According to r2SCAN, SrNi2Si2O8 (space group P-3m1) has a net moment of 0.00 μB per atom. At the r2SCAN level, RbNiPO4 (space group Pna2_1, #33) shows a net moment of 0.29 μB per atom. In the lab, TaNi2 (I4/mmm) shows a volume of 13.23 Å³/atom (diffraction). At the WC level, MoSi2-type TaNi2 shows a volume of 12.9 Å³ per atom. At the PBE+D3(BJ) level, SnSSe (space group P6_3mc, #186) ((0001) biaxial strain, ε = -0.75%) shows a lowest optical phonon at the zone centre (negative if imaginary) of 24.35 cm⁻¹. According to mBJ, magnesium zinc selenide (MgZn2Se3) (space group P3m1, #156) (constrained to the MgZn2S3 lattice) has a mean electron mass of 0.23 electron masses. At the Stillinger-Weber (force field) level, Cd3Zn2S3Se2 (space group R3m) shows a volume of 24.0 Å³ per atom. According to PET-OMat-S (machine-learned potential), NbMo3N4 (space group P2/m) has a bulk modulus of 332 GPa. According to r2SCAN, a sheet of BiInSb2Te6 has a calculated band gap of 0.51 eV. According to PBEsol+D3(BJ), intermetallic Li2AuSn (space group F-43m, #216) (constrained to the Li2AuGe lattice) has a density of states within about 0.2 eV of the Fermi level of 0.211 states/eV per atom and a mean Fermi velocity of 11.71 10⁵ m/s. According to PBEsol, intermetallic IrNiCu2 (space group Cm, #8) has a density of 13.15 g/cm³, a mean distance to the nearest neighbour of 2.485 Å, a lattice constant a of 8.456 Å, a lattice constant b of 2.594 Å, a lattice constant c of 4.434 Å and a β of the conventional cell of 100.9 °. According to SevenNet-l3i5 (machine-learned potential), zirconium copper phosphide (ZrCuP) (space group P-62m, #189) has a shear modulus (Hill average) of 44.77 GPa, a Young's modulus (Hill average) of 121.3 GPa, an elastic constant C11 of 167.4 GPa, an elastic constant C12 of 101.5 GPa, an elastic constant C13 of 126.9 GPa and an elastic constant C33 of 243.8 GPa. According to HSE06, CoZnO2 (space group P3m1) (P3m1 order with 17% unlike pairs) has a net moment of 0.75 μB per atom. According to PBE, cobalt platinum silicide (Co2PtSi6) (space group P-3m1, #164) has a volume of 13.9 Å³ per atom. According to r2SCAN, Na2La2Si3O10 (space group I4/mmm, #139) ((001) biaxial strain, ε_∥ = -2.4%, ε_⊥ = 0) has a mean distance to the nearest neighbour of 1.863 Å, a shortest distance from Na to its first shell of neighbours of 2.228 Å and a longest distance from Na to its first shell of neighbours of 2.446 Å. At the r2SCAN level, NiAs-type NiBi ([0001] axis strained uniaxially by +1%) shows a density of states within about 0.2 eV of the Fermi level of 0.612 states/eV per atom, a mean Fermi velocity of 6.476 10⁵ m/s, an energy relative to the unstrained cell of 0.444 meV/atom and a uniaxial stress, positive in tension of 0.753 GPa. According to PBE, cobalt nickel silicide (CoNi3Si8) (space group Pm-3m, #221) (+2.25% shear, axes [001] and [110]) has an energy relative to the unstrained cell of 2.064 meV/atom and a shear stress of 2.205 GPa. According to GW (G₀W₀@PBE), ordered AlSe0.5S0.5 (space group P-6m2, #187) has a calculated band gap of 2.21 eV. According to PBE, TaMo3 (space group Pmma) has a volume of 16.3 Å³ per atom. At the LDA level, ordered W0.5Mo0.5Te2 (space group P-6m2, #187) ((0001) biaxial strain, ε = -1.6%) shows a volume of 23.2 Å³ per atom. At the PBE level, ZrSi5C6 (space group P3m1, #156) shows a calculated smallest direct gap of 0.695 eV. At the PET-OMAD-S (machine-learned potential) level, TiSi2O6 (space group C222, #21) ((001) biaxial strain, ε = -3%) shows an energy relative to the unstrained cell of 8.923 meV/atom and a mean in-plane stress, positive in tension of -3.011 GPa. Measurements on CoFe (Pm-3m) find a saturation moment per atom of 2.4 μB (nearly complete atomic order). At the PBE level, CoFe (space group Imma) shows a net moment of 2.09 μB per atom. According to r²SCAN+rVV10, palladium manganese antimonide (PdMnSb) (space group F-43m, #216) (constrained to the NiMnSb lattice) has a calculated band gap of 0.00 eV. At the PBE level, KB2C6 (space group Amm2) (+0.5% uniaxial strain along [010]) shows a lattice constant a of 5.468 Å, a lattice constant b of 5.137 Å, a lattice constant c of 9.029 Å, a density of 1.738 g/cm³, a mean distance to the nearest neighbour of 1.639 Å and a shortest distance from B to its first shell of neighbours of 1.521 Å. Experiment gives PtSe2 (P-3m1) a volume of 20.18 Å³/atom (diffraction). According to LDA, 1T-PtSe2 (space group P-3m1, #164) (remark: doubtful: it relaxed to a cell whose proportions differ from the given one's by over 8%) has a volume of 19.2 Å³ per atom. At the SCAN level, strontium lead tin oxide (SrPbSn2O6) (space group I-42m, #121) (remark: doubtful: it includes the strain energy of another functional's geometry) shows an energy of formation of -2.07 eV per atom. As measured, Ti5Al2C3 (R-3m) has a = 3.064, c = 48.23 Å (powder, X-ray diffraction). According to PBEsol, Ti5Al2C3 MAX phase has a lattice constant a of 3.047 Å, a lattice constant c of 48.18 Å, a density of 4.236 g/cm³, a mean distance to the nearest neighbour of 2.243 Å, a shortest distance from C to its first shell of neighbours of 2.058 Å and a longest distance from C to its first shell of neighbours of 2.176 Å. In the lab, unstrained SnTe (NaCl type, Fm-3m) shows a band gap of 0.18 eV (at L). According to r2SCAN, rock-salt SnTe ((001) biaxial strain, ε_∥ = +3%, ε_⊥ = 0) has a calculated smallest direct gap of 0.253 eV. According to PET-OMAD-S (machine-learned potential), ordered InP0.6As0.4 (space group R3m, #160) has a volume of 26.5 Å³ per atom. At the r2SCAN level, barium aluminum tin oxide (BaAl2SnO6) (space group I-42m, #121) shows a density of 6.163 g/cm³, a mean distance to the nearest neighbour of 2.019 Å, a lattice constant a of 5.406 Å, a lattice constant c of 7.485 Å and a mean distance from the Ba site to its 20 nearest neighbours of 2.950 Å. At the rev-vdW-DF2 level, WMo3Te8 (space group Pmm2) (+1.6% biaxial strain in the (010) plane) shows a volume of 26.0 Å³ per atom. According to r2SCAN, calcium yttrium chromium oxide (CaY2CrO6) (space group R-3, #148) ((0001) biaxial strain, ε = -3%) has a net moment of 0.20 μB per atom.